tetragonal SiGe5N8 [#82] was studied in PBE (remark: doubtful), where its mh* (harmonic average over directions) equals 1.459 mₑ. Within PBE, hexagonal Y4Ni16B3C [#187] is found to have a cell volume per atom of 12.3 Å3/atom. Within MACE-MPA-0 (machine-learned potential), trigonal Cu2CdGeO4 [#164] is found to have a ΔEf of -0.91 eV per atom. When LaScO3 (Pnma) is measured, the band gap is 6.0 eV (onset of optical conductivity). trigonal LaScO3 [#156] was studied in GW (G₀W₀@PBE), where its calculated minimum direct band gap equals 5.513 eV.